{"formula": "intermetallic La₂Pt₃NiGa₄", "sg": "P4̄m2", "case": "neutral nickel on the platinum site (Ni_{Pt}) (4-fold site), 30-atom cell, from the pure elements", "xc": "r2SCAN", "ΔE_f [eV]": 1.2}
{"formula": "Mg3In2SnO8", "sg": "Cm", "case": "neutral Mg vacancy (site 1 of 3), 28-atom cell", "xc": "r²SCAN+D3(BJ)-ATM", "net spin magnetic moment per cell [μ_B]": 2, "maximum local spin moment [μ_B]": 0.786}
{"formula": "intermetallic La₂Au₄CuGa₃", "sg": "P4̄m2", "case": "nickel substitutional on gold (Ni_{Au}) (site 2 of 3), 1 in 16", "xc": "PBEsol", "energy of substitution [eV]": 0.5}
{"formula": "intermetallic RuNiCu₄", "sg": "P4/mmm", "xc": "HSE06", "calculated electronic band gap [eV]": 0.0}
{"formula": "ZrSnS2Te2", "sg": "P3m1", "case": "In substituting for Sn (next to 6 S), 1 in 8", "xc": "HSE12s", "N(E) within ~0.4 eV of E_F [states/eV per atom]": 0.189}
{"formula": "KAlTi2O6", "sg": "C2/c", "xc": "PBEsol", "lowest optical phonon frequency at Γ (imaginary shown as negative) [cm-1]": 44.63, "direction-averaged optical dielectric constant": 3.543, "long-wavelength index of refraction (isotropic average)": 1.882}
{"formula": "ZrIBr₂", "sg": "Cmcm", "case": "sulfur substitutional on bromine (S_{Br}), 1 in 16", "xc": "LDA", "remark": "doubtful: it includes the strain energy of another functional's geometry", "energy of substitution [eV]": 0.1}
{"formula": "NiBi2O6", "sg": "P42/mnm", "xc": "HSE06", "remark": "doubtful", "magnetization M [μ_B/atom]": 0.2}
{"formula": "Li2Ba2ZrS5", "sg": "C2/m", "case": "(010) surface, 8.0 Å film", "xc": "HSE06", "calculated minimum direct band gap [eV]": 3.075}
{"formula": "ordered WS₁.₄Se₀.₆", "sg": "Cm", "xc": "HSE06+D3(BJ)", "calculated widest gap in the density of states around E_F [eV]": 1.563, "calculated energy separation between the highest filled and lowest empty states [eV]": 1.563, "measured": "WS1.4Se0.6 (alloy, P63/mmc): optical gap = 1.81 eV (1 layer, micro-photoluminescence peak)"}
{"formula": "PtGe2", "sg": "Fm-3m", "xc": "MACE-MPA-0 (machine-learned potential)", "remark": "without LO-TO splitting", "highest-frequency Γ mode without LO–TO splitting [cm-1]": 161}
{"formula": "Mg₂HfSnO₆ (magnesium hafnium tin oxide)", "sg": "R3", "case": "lutetium substitutional on hafnium (Lu_{Hf}), 1 in 4", "xc": "rev-vdW-DF2", "remark": "doubtful: it includes the strain energy of another functional's geometry", "energy of substitution [eV]": 3.1}
{"formula": "intermetallic TiNb₂ (101)", "sg": "I4/mmm", "case": "12.4 Å film", "xc": "HSEsol", "N(E) within ~0.2 eV of E_F [states/eV per atom]": 0.892}
{"formula": "Mn₂CoNi₃Au₂N", "sg": "Fmm2", "xc": "LDA", "remark": "doubtful: it includes the strain energy of another functional's geometry", "ΔE_f [eV atom⁻¹]": -0.1}
{"formula": "In₂CrAlO₆ (indium chromium aluminum oxide)", "sg": "R3", "xc": "PBEsol+DMFT", "calculated electronic band gap [eV]": 2.4}
{"formula": "ordered In₀.₅Al₀.₅As₀.₂₅Sb₀.₇₅", "sg": "P1", "case": "neutral antimony on the arsenic site (Sb_{As}), 32-atom cell, from the pure elements", "xc": "r²SCAN+D4", "remark": "doubtful: it includes the strain energy of another functional's geometry", "ΔE_f [eV]": 0.3}